Calculated properties

When Zr2NbV2Re (C2/m) is calculated with PET-MAD-S 1.6 (machine-learned potential), the volume is 18 Å3/atom.
Experimentally, Fe3Pt (Pm-3m) has an ordered moment of 2.7 μB (for Fe). We ran PBEsol on L12 Fe3Pt (Pm-3m) and found that its elastic modulus C44 is 105.2 GPa, its largest local spin magnetic moment μ_spin is 2.522 Bohr magnetons, its Voigt-Reuss-Hill Poisson ratio ν_VRH is 0.348, its polycrystalline longitudinal sound velocity is 4.671 km/s, its transverse sound velocity vt of the polycrystalline aggregate is 2.256 km/s and its elastic Debye temperature θD is 326.8 K.
We ran r²SCAN on CsNa2CuTe2 (P4mm) and found that its calculated minimum direct energy gap is 0.950 eV.
We ran rSCAN on Ba2CaWS6 (I4/m) and found that its directional harmonic mean hole mass ⟨1/mh*⟩⁻¹ is 0.394 mₑ.
When V2O5 (Pmmn) is measured, the volume is 12.91 Å³/atom (diffraction). When V2O5 (I4/mmm) is calculated with PET-OMAD-S (machine-learned potential), the volume is 15 Å3/atom.
When Al2AsP (P3m1) ((10-10) plane strained biaxially by +3%, remaining dimensions unchanged) is calculated with PBE+D3 (remark: without LO-TO splitting), the maximum zone-center phonon frequency (no LO-TO splitting) is 387 cm-1.
When a sheet of NbS2 (-3% equibiaxial in-plane strain) is calculated with PBE, the calculated band gap is 0.0 eV.
We ran LDA on wurtzite MgTe (P63mc) ((0001) biaxial strain, ε = +1%) and found that its strain energy is 1.152 meV per atom and its direction-averaged in-plane stress σip (positive for tension) is 0.596 GPa.
We ran HSE06+D3(BJ)-ATM on MgScGaSnN4 (Pm) ((100) biaxial strain, ε = +1.2%) and found that its calculated minimum direct energy gap is 2.382 eV.
We ran MACE-MPA-0 (machine-learned potential) on CdGa2Se4 (I-4) (on the lattice of CdGa2S4) and found that its G_Hill is 18.72 GPa, its Hill-averaged Young's modulus is 51.06 GPa, its elastic modulus C11 is 83.72 GPa, its elastic modulus C12 is 47.35 GPa, its elastic modulus C13 is 58.85 GPa and its elastic modulus C33 is 66.59 GPa.
When MgZnCl4 (C2/m) ((100) biaxial strain, ε = +2.4%) is calculated with PBE+D3(BJ), the calculated minimum direct energy gap is 4.205 eV.
When Al4PAs3 (Amm2) ((001) biaxial strain, ε = -0.8%) is calculated with PBEsol, the first-shell Al bond distance (max.) is 2.458 Å and the strain component in the direction normal to (001) is 0.804 %.
When WRe2 (P-3m1) is calculated with PBEsol, the volume is 15 Å3/atom.
We ran optB88-vdW on MgNb2O6 (Cmmm) (remark: doubtful: it includes the strain energy of another functional's geometry) and found that its total energy with respect to the P42/mnm-ordered phase is 32.72 meV per atom.
We ran PET-MAD-S 1.6 (machine-learned potential) on CaMgTe2Se8 (I-4) and found that its volume is 26 Å3/atom.
We ran PBEsol on ScAlN2 (R3m) (on the lattice of GaAlN2) and found that its ⟨dNN⟩ is 1.870 Å and its ⟨d⟩ from the Sc site to its 4 NNs is 1.977 Å.